Calculated properties

Formula; Symmetry; System; measured; Method; Volume [Å³ per atom]
In2Ag6CaSr3; Pm; -; -; r2SCAN; 26.0
Al2Mg2O5; Ima2; -; -; SevenNet-l3i5 (machine-learned potential); 10.0
Si; Ia-3; (111)-plane biaxial strain: -0.5%; unstrained Si (Ia-3): volume 18.26 Å³/atom (diffraction); GFN1-xTB (tight binding); 20.0
PtBa2Si; R3m; -; -; PBEsol; 35.5
Ag2Ti; P6/mmm; -; -; r2SCAN; 16.9
InScO3; R-3; -; -; PET-MAD-S 1.6 (machine-learned potential); 12.2
Ti3Si4C7; R3m; (10-10)-plane biaxial strain: -1%; -; r²SCAN+D3(BJ); 11.2
Ca2N2F; C2/c; -; -; HSE06; 14.8
Zn3HgS2Te2; P3m1; -; -; SG4; 24.8
As2Se3; P-3m1; -; As2Se3 (P21/c): volume 25.93 Å³/atom (diffraction); rev-vdW-DF2; 23.6
Zr3S2Se4; P-3m1; (0001)-plane biaxial strain: -2%; -; rVV10; 24.4
CdNi6V; P4/mmm; -; -; PET-OMat-S (machine-learned potential); 12.0
AlGa2P2Sb; I-4m2; -; -; r2SCAN; 22.9
Mg3Cd2O5; Immm; -; -; PBEsol; 10.9
Ga2V2Y; I4/mmm; at 5 GPa; -; PBEsol; 16.4
Zn3Ca2BaO3S3; R3; -; -; r2SCAN; 18.4
WZrN; Imma; -; -; PBEsol; 13.3
Pd3ScZn2; P4/mmm; -; -; BEEF-vdW; 16.0
Zr2CTe; P63/mmc; -; -; r²SCAN+SOC; 18.2
Nb2TaSb3; I4_1md; -; -; r2SCAN; 21.2
AuLi2Br; Fm-3m; -; -; vdW-DF3-opt2; 19.3
AlCo4Nb; F-43m; +1.5% strain applied along the [001] axis; -; MACE-MPA-0 (machine-learned potential); 12.2
PtK2S2; Immm; -; volume 23.82 Å³/atom (diffraction); OFR2; 23.5
AlGaZn2Ca; I-4m2; -; -; MS0; 18.8
Cu2CaAs2; P-3m1; -; -; r2SCAN; 19.1
Al5GaP5As; Cm; -; -; SCAN+rVV10; 20.7
GaAuSSe; I2_12_12_1; -; -; HISS; 22.5
As4Se2S; R-3m; at 1.5 GPa; -; HSE06+D3(BJ); 20.1
Bi2Pd8PtNi; C2/m; -; -; r2SCAN; 16.1
MgK2SiS4; I-42m; -; -; vdW-DF-C09; 22.5
Al4GaN5; R3m; at 4 GPa; -; r2SCAN; 10.4
LaNb2Ru3; P4/mmm; +1.6% biaxial strain in the (100) plane; -; PBEsol; 17.9